According to hybrid DFT (HSE06), orthorhombic CsRbPdSe₂ (Imm2, orthorhombic) has a theoretical band gap of 1.82 eV.
According to optB88-vdW, cubic Rb₂LiCdF₆ (Fm3̄m, cubic) (-0.5% (001) biaxial strain) has a theoretical band gap of 0.00 eV.
According to DFT (PBEsol), orthorhombic NbPdSi (Pnma, orthorhombic) (+2.4% biaxial strain in (010), no Poisson relaxation) has a theoretical band gap of 0.00 eV.
According to DFT (PBEsol), tetragonal ordered Sn₀.₅Ge₀.₅O₂ (I4₁/amd, tetragonal) has a theoretical band gap of 1.24 eV.
According to hybrid DFT (HSE06), rhombohedral PbSnO₃ (R3̄, rhombohedral) has a theoretical band gap of 4.02 eV. In the lab, PbSnO3 (Fd-3m) shows a band gap of 2.8 eV (powder, UV-vis diffuse reflectance).
According to HISS, tetragonal VRh₈ (I4/mmm, tetragonal) (under an applied pressure of 6 GPa) has a theoretical band gap of 0.00 eV.
According to HSE06+D3(BJ), rhombohedral ScInSe₃ (R3m, rhombohedral) (cell parameters taken from YInSe₃) has a theoretical band gap of 1.51 eV.
At the hybrid DFT (HSE06) level, monoclinic ordered Ga₀.₂₅Sc₀.₇₅N (C2/m, monoclinic) shows a theoretical band gap of 1.64 eV.